Simulation summary

| Compound | Space group | Case | Method | Remark | Result | expt. |
|---|---|---|---|---|---|---|
| C2 Si1 W1 | P3m1 | -3.6% isotropic strain within the (0001) plane | PBEsol | - | cell parameter a 2.977 Å; c-axis lattice parameter 5.693 Å; ρ 8.970 g/cm3; average distance from each atom to its closest neighbor 1.900 Å; smallest first-neighbour distance of silicon 1.828 Å; maximum first-shell bond length around silicon 1.924 Å | - |
| Fe4 Mn1 Pd3 Pt2 | Pm | - | PBEsol | - | net spin moment 1.7 μ_B/atom | - |
| Ru2PtNi | P3m1 | - | PBE | - | cell parameter a 2.724 Å; c-axis lattice parameter 8.518 Å; ρ 13.83 g/cm3; average distance from each atom to its closest neighbor 2.589 Å | - |
| Co1 Fe1 Pt2 | Cmmm | - | r²SCAN | - | volume 14 A^3/atom | - |
| Hf1 Pt1 S4 | P2/m | -3.6% isotropic strain within the (100) plane | PBE0@PBE | - | calculated electronic band gap 1.6 eV | - |
| Hf1 S4 Sn1 | P3̄m1 | +0.8% axial strain in the [112̄0] direction | r2SCAN+D3(BJ) | - | mean transverse normal strain -0.176 % | - |
| Fe (iron) | Fm3̄m | - | PBEsol | doubtful | DOS within ~0.2 eV of E_F 1.626 states/eV per atom; mean Fermi speed 3.751 10⁵ m/s; arithmetic mean of the Voigt and Reuss shear moduli 191.9 GPa; Hill-averaged Young's modulus 479.9 GPa; c11 473.3 GPa; c12 243.4 GPa | Fe (Im-3m): Young's modulus 206 GPa (commercially pure); Fe (α bcc, Im-3m): shear modulus 82 GPa |
| I2 Sn1 Sr1 | P3̄m1 | - | SevenNet-l3i5 (machine-learned potential) | - | wavenumber of the lowest-lying optical phonon at the Brillouin zone centre (negative if imaginary) 19.41 cm^-1 | - |
| 4H-silicon carbide | - | P63mc before relaxation | r2SCAN+rVV10 | - | calculated electronic band gap 2.6 eV | band gap 3.27 eV (4H, indirect, exciton gap) |
| N3 O4 Sc3 Ti2 | I4̄m2 | at a pressure of 8 GPa | PBEsol | - | cell parameter a 3.710 Å; c-axis lattice parameter 18.73 Å; ρ 4.337 g/cm3; average distance from each atom to its closest neighbor 1.950 Å; average distance from the Sc site to its first coordination shell 2.555 Å | - |
| As1 Ce2 N1 | P3m1 | - | PBEsol | - | calculated electronic band gap 0.0 eV | - |
| Co3 Ni1 Si8 | R3̄m | -0.5% axial strain in the [112̄0] direction | LDA | - | calculated electronic band gap 0.0 eV | - |
| L10 iron palladium | P4/mmm | at a pressure of 1.5 GPa | LDA | - | volume 13 A^3/atom | - |
| Mg1 Se2 Zn1 | R3̄m | - | AM05 | - | calculated electronic band gap 0.3 eV | - |
| Ba2 Bi1 O6 Ta1 | Pmm2 | - | HSE06 | - | calculated electronic band gap 2.9 eV | Ba2 Bi1 O6 Ta1 (R-3): band gap 3.2 eV (film, 40 nm, optical absorption) |
| Al3 In1 Sb4 | Pmm2 | - | PBE | without LO-TO splitting | highest-frequency Γ mode without LO–TO splitting 316 cm^-1 | - |
| Ca2 La1 Li1 O12 Ti4 | I4/mmm | at a pressure of 4 GPa | LDA | - | cell parameter a 5.363 Å; c-axis lattice parameter 15.18 Å; ρ 4.636 g/cm3; average distance from each atom to its closest neighbor 2.046 Å; smallest first-neighbour distance of lithium 2.682 Å; maximum first-shell bond length around lithium 2.731 Å | - |
| Si2 Sn1 | P3m1 | - | PBEsol | - | volume 25 A^3/atom | - |
| Bi1 Sb1 Te2 | P3m1 | -3.6% isotropic strain within the (0001) plane | PBE+D3(BJ) | - | wavenumber of the lowest-lying optical phonon at the Brillouin zone centre (negative if imaginary) 20.35 cm^-1 | - |
| S5 Ta2 | Pmmn | - | HSE06@PBE | - | calculated lowest direct band-gap energy E_dir 2.067 eV | - |
| Mo1 Se3 Te1 W1 | P3m1 | -0.8% isotropic strain within the (0001) plane | rev-vdW-DF2 | without LO-TO splitting | highest-frequency Γ mode without LO–TO splitting 339 cm^-1 | - |
| Co1 Cu1 | P6₃/mmc | +1% isotropic strain within the (0001) plane | AM05 | - | net spin moment 0.8 μ_B/atom | - |
| Ge1 Si3 Ta1 Ti1 | C2 | - | PBE | - | ρ 7.177 g/cm3; average distance from each atom to its closest neighbor 2.574 Å; cell parameter a 4.866 Å; lattice parameter b 8.427 Å; c-axis lattice parameter 4.985 Å; ∠(a, c) of the conventional cell 119.2 ° | - |
| I1 La2 Ni2 | P6̄m2 | -0.75% isotropic strain within the (112̄0) plane | PBEsol | - | cell parameter a 4.048 Å; c-axis lattice parameter 8.641 Å; ρ 7.009 g/cm3; average distance from each atom to its closest neighbor 2.803 Å; smallest first-neighbour distance of iodine 3.421 Å; maximum first-shell bond length around iodine 3.423 Å | unstrained I1 La2 Ni2 (P-6m2): a = 4.139, c = 8.814 Å (296 K, X-ray diffraction) |
| Co1 Mn1 Pb2 Y2 | P4̄m2 | - | MACE-MPA-0 (machine-learned potential) | - | wavenumber of the lowest-lying optical phonon at the Brillouin zone centre (negative if imaginary) 28.97 cm^-1 | - |
| Ge1 Pd4 Si1 | P6̄m2 | - | RPBE | - | ΔH_f -0.4 eV/atom | - |
| Re1 S1 Se1 | P3̄m1 | - | LDA | doubtful: it includes the strain energy of another functional's geometry | ΔH_f -0.3 eV/atom | - |
| Sc1 Se2 Ta1 Te2 | P3m1 | - | PBE+D3(BJ) | - | ΔH_f -0.8 eV/atom | - |
| Cd1 S1 Se1 Zn1 | Pmm2 | at a pressure of 0.5 GPa | LDA (VWN) | - | m_e* 0.09 mₑ | - |
| scandium aluminate perovskite | - | +2.4% isotropic strain within the (001) plane | PBE | - | maximum first-shell bond length around aluminum 1.982 Å; out-of-plane strain normal to (001) -1.561 % | - |
| Ge1 O8 Si3 | P321 | ordered P321 structure with 12% unlike-atom pairs | r²SCAN | - | ΔH_f -2.7 eV/atom | - |
| Cr1 Mn1 Te2 | R3m | - | SCAN | - | calculated electronic band gap 0.0 eV | - |